Computed values

Formula & Space group & System & Functional & Remark & Theoretical energy gap [eV] & experiment \\
\hline
Li2AgCd & - & (110) film, ca. 9 Å thick, outermost silver exchanged for gold & vdW-DF-C09 & - & 0.0 & - \\
lithium tetrafluoroaluminate & P-43m & - & HSE06@PBE & - & 9.4 & - \\
TiO2(B) & C2/m & (100) surface, 5.8 Å film & PBEsol+U & - & 3.8 & TiO2 (TiO2 (B), C2/m): band gap = 3.0 eV (n-type) \\
Cs2HfS3 & P21/m & - & HSE06@PBE & - & 2.5 & - \\
Ge2STe(0 1 0) surface & Cm & 8.1-Å-thick slab & HSE03 & - & 1.3 & - \\
lanthanum yttrium oxide & - & (010) film, approximately 8 Å thick, indexed in the ordered unit cell, with Lu on the outermost La sites & DFT-PBEsol & - & 2.6 & - \\
ZrTi4N5 & Immm & - & revPBE & - & 0.0 & - \\
NiMoP2(11-20) surface & P63/mmc & 8.3-Å-thick slab & DFT-PBE & - & 0.0 & - \\
stishovite (silica) & - & (1 1 0) surface plane, 6.0-Å-thick slab & HSE06@PBE & - & 6.0 & bulk SiO2 (P42/mnm): optical gap = 8.75 eV (single crystal, 290 K, optical absorption threshold) \\
Ta2CuAl & Pmmm & (110) surface, 6.9 Å film & DFT-PBEsol & - & 0.0 & - \\
MgZnO2 & P-4m2 & - & GW (G0W0@PBE) & - & 3.3 & MgZnO2 (alloy, P63mc): band gap = 4.5 eV (film) \\
Zn2CdF2Br4 & I4/mmm & - & DFT-HSE06 & - & 2.9 & - \\
ScVSi4(1 1 0) surface & F222 & 6.2-Å-thick slab & DFT-r2SCAN & - & 0.0 & - \\
HfTiO4 & I41/a & - & DFT-HSE06 & - & 4.9 & HfTiO4 (orthorhombic, Pbcn): optical gap = 3.42 eV (film, as deposited, indirect allowed transition, XPS Hf:Ti 0.48:0.52, optical absorption) \\
Mg2Zn2HF7 & Cm & - & r2SCANh & - & 6.3 & - \\
AlInPAs & Pm & - & PBE0 & - & 2.6 & - \\
antiperovskite Ca3NBi & - & - & HSE06@PBE & - & 1.3 & - \\
zinc-blende GaAs & F-43m & - & HSE06@PBE & - & 0.9 & band gap = 1.42 eV (sphalerite, 298 K) \\
tetragonal strontium titanate(1 0 0) surface & - & 8.2-Å-thick slab & DFT-PBEsol & - & 2.5 & bulk SrTiO3 (perovskite, I4/mcm): band gap = 3.22 eV (single crystal, 8 K, photoluminescence) \\
SrScSi4(1 0 0) surface & I-4m2 & 6.3-Å-thick slab & DFT-r2SCAN & - & 0.0 & - \\
In & I4/mmm & (101) surface, 16.6 Å film & MS2 & - & 0.0 & bulk In (I4/mmm): band gap = 0 eV (a metal, no gap) \\
WMoS3Te & Pmn21 & sheet, 1-layer slab & HSE06@PBE & - & 2.1 & - \\
CdZnAl3GaO8 & P-1 & - & HSE06@PBE & - & 3.6 & - \\
ZnCdSn2As2P2 & P1 & - & optB88-vdW & doubtful: the gap is so narrow that the bands may be crossed or inverted & 0.0 & - \\